crystal	space group	system	experiment	theory	remark	result
AlB2-type magnesium diboride	-	-	-	HSE12s	-	density of states N(E) averaged over approximately EF ± 0.4 eV 0.160 states/eV per atom
Ba₃Fe₂SnO₉	P4/mmm	neutral O monovacancy (site 4 of 4), 30-atom cell	-	DFT-PBEsol	-	density of states N(E) averaged over approximately EF ± 0.4 eV 0.204 states/eV per atom; spin polarization P close to the Fermi level -58.11 %; total spin magnetic moment of the cell 16.93 μB; largest local spin magnetic moment μ_spin 3.349 μB
ThCr2Si2-type LaCo₂P₂	I4/mmm	Ni replacing Co, 25% Ni	-	r²SCAN+rVV10	-	density of states N(E) averaged over approximately EF ± 0.4 eV 0.551 states/eV per atom; total spin magnetic moment of the cell 3.12 μB; largest local spin magnetic moment μ_spin 0.933 μB
SnGe7	Pm	P substituting for Ge (site 14 of 14), 3.57% P	-	DFT-HSE06	-	density of states N(E) averaged over approximately EF ± 0.4 eV 0.119 states/eV per atom
IrAgCu₆	P4/mmm	neutral Cu-on-Ag antisite defect, 32-atom cell	-	DFT-PBEsol	-	density of states N(E) averaged over approximately EF ± 0.4 eV 0.627 states/eV per atom
CaPtP	P3̄m1	-	-	DFT-r2SCAN	doubtful	density of states N(E) averaged over approximately EF ± 0.4 eV 0.493 states/eV per atom
TaPd₁₄Cu	P4/mmm	-	-	DFT-PBEsol	-	density of states N(E) averaged over approximately EF ± 0.4 eV 1.041 states/eV per atom
Ca₃PdAl₃Ge₂	P31m	Ga replacing Ge, 1 in 6	-	vdW-DF-cx	-	density of states N(E) averaged over approximately EF ± 0.4 eV 0.408 states/eV per atom
NbTi₅C₆	P2/m	O replacing C (site 2 of 4), 1 in 24	-	HSEsol	-	density of states N(E) averaged over approximately EF ± 0.4 eV 0.174 states/eV per atom
γ2-Mn₅Al₈	R3m	Hf replacing Mn (next to 3 Al and 9 Mn), 1 in 10	-	DFT-r2SCAN	-	density of states N(E) averaged over approximately EF ± 0.4 eV 0.502 states/eV per atom; spin polarization P close to the Fermi level -26.36 %; total spin magnetic moment of the cell 24.04 μB; largest local spin magnetic moment μ_spin 3.162 μB
Ti3CuAl2	P2/m	neutral Al vacancy (site 2 of 3), 24-atom cell	-	r²SCAN+D3(BJ)-ATM	-	density of states N(E) averaged over approximately EF ± 0.4 eV 0.985 states/eV per atom
TiPd₅Si	P4/mmm	-	-	DFT (LDA)	-	density of states N(E) averaged over approximately EF ± 0.4 eV 0.580 states/eV per atom
Pd₂AgCuIn	R3m	neutral Ag monovacancy, 35-atom cell	-	DFT-r2SCAN	-	density of states N(E) averaged over approximately EF ± 0.4 eV 0.489 states/eV per atom
TiTaAl₄	I4̄m2	neutral Ta monovacancy, 24-atom cell	-	HISS	-	density of states N(E) averaged over approximately EF ± 0.4 eV 0.310 states/eV per atom
Pd3Te2Se2	Cm	-	-	rVV10	-	density of states N(E) averaged over approximately EF ± 0.4 eV 0.480 states/eV per atom; energy relative to the composition-weighted average of Pd₃Te₄ and Pd₃Se₄ in their R3̄m forms 1.029 meV/atom
A15 trichromium silicide	-	Mn replacing Cr, 1 in 24	-	DFT-r2SCAN	-	density of states N(E) averaged over approximately EF ± 0.4 eV 0.674 states/eV per atom
ScZr₂As	Cmcm	Si replacing As, 1 in 6	-	DFT-HSE06	-	density of states N(E) averaged over approximately EF ± 0.4 eV 0.617 states/eV per atom
Co₃PdFe	Cmcm	-	-	DFT (LDA)	-	density of states N(E) averaged over approximately EF ± 0.4 eV 1.199 states/eV per atom; spin polarization P close to the Fermi level -30.34 %; largest local spin magnetic moment μ_spin 2.607 μB
TaNbV₂N₄	P6̄m2	F replacing N (next to 3 Ta and 3 V), 1 in 16	-	OFR2	doubtful	density of states N(E) averaged over approximately EF ± 0.4 eV 0.384 states/eV per atom; spin polarization P close to the Fermi level 22.47 %; total spin magnetic moment of the cell 1.918 μB; largest local spin magnetic moment μ_spin 1.118 μB
VCr₂Mn₃	P4/mmm	Mo replacing Cr, 1 in 8	-	r²SCAN+rVV10	-	density of states N(E) averaged over approximately EF ± 0.4 eV 1.152 states/eV per atom
Ti6Ag3Au5	Amm2	-	-	DFT-PBEsol	-	density of states N(E) averaged over approximately EF ± 0.4 eV 0.651 states/eV per atom; spin polarization P close to the Fermi level 7.72 %; largest local spin magnetic moment μ_spin 0.270 μB; energy relative to the composition-weighted average of Ti₃Au₄ and Ti₃Ag₄ in their I4/mmm forms -8.453 meV/atom
HfGa2-type TiAl₂	-	Nb replacing Al (next to 8 Al and 4 Ti), 1 in 16	-	DFT-r2SCAN	-	density of states N(E) averaged over approximately EF ± 0.4 eV 0.475 states/eV per atom
Y₂IrNiB₂N₂	P4̄m2	neutral Y self-interstitial, 32-atom cell	-	TASK	-	density of states N(E) averaged over approximately EF ± 0.4 eV 0.270 states/eV per atom
Ta₈Co₁₅IrAl₈	F4̄3m	-	-	HSEsol	-	density of states N(E) averaged over approximately EF ± 0.4 eV 0.151 states/eV per atom; spin polarization P close to the Fermi level 86.08 %; largest local spin magnetic moment μ_spin 1.436 μB
WMoC	P-3m1	neutral W vacancy, 24-atom cell	-	DFT-r2SCAN	-	density of states N(E) averaged over approximately EF ± 0.4 eV 0.470 states/eV per atom
Hf₂ZrN₂	R3m	-	-	v2-sregTM	-	density of states N(E) averaged over approximately EF ± 0.4 eV 0.393 states/eV per atom
α-cobalt	P6₃/mmc	-	ordered moment = 1.71 μB (powder, for Co)	DFT-PBEsol	-	density of states N(E) averaged over approximately EF ± 0.4 eV 1.000 states/eV per atom; spin polarization P close to the Fermi level -43.17 %; largest local spin magnetic moment μ_spin 1.622 μB
hcp ruthenium metal	P6₃/mmc	substitutional As, 1 in 36	-	optB88-vdW	-	density of states N(E) averaged over approximately EF ± 0.4 eV 0.866 states/eV per atom
Pd₄Co₃NiGe₄	I4̄2m	-	-	DFT-PBEsol	-	density of states N(E) averaged over approximately EF ± 0.4 eV 0.797 states/eV per atom; spin polarization P close to the Fermi level -19.49 %; largest local spin magnetic moment μ_spin 0.311 μB; energy relative to the composition-weighted average of PdNiGe and PdCoGe in their P4/nmm forms -6.230 meV/atom
CaZnSi	P6₃/mmc	Ni replacing Zn, 1 in 8	-	DFT-HSE06	-	density of states N(E) averaged over approximately EF ± 0.4 eV 0.205 states/eV per atom
Au₁₂In₃Bi	Amm2	neutral Au monovacancy (site 4 of 7), 32-atom cell	-	DFT-PBEsol	-	density of states N(E) averaged over approximately EF ± 0.4 eV 0.299 states/eV per atom
PtPdCu₆	P4/mmm	-	-	HSE03	-	density of states N(E) averaged over approximately EF ± 0.4 eV 0.258 states/eV per atom